Simulation summary

formula; method; volume [Å³ per atom]; measured
marcasite-type FeSe2; DFT (PBEsol); 15.9; volume 16.51 Å³/atom (148 K, diffraction)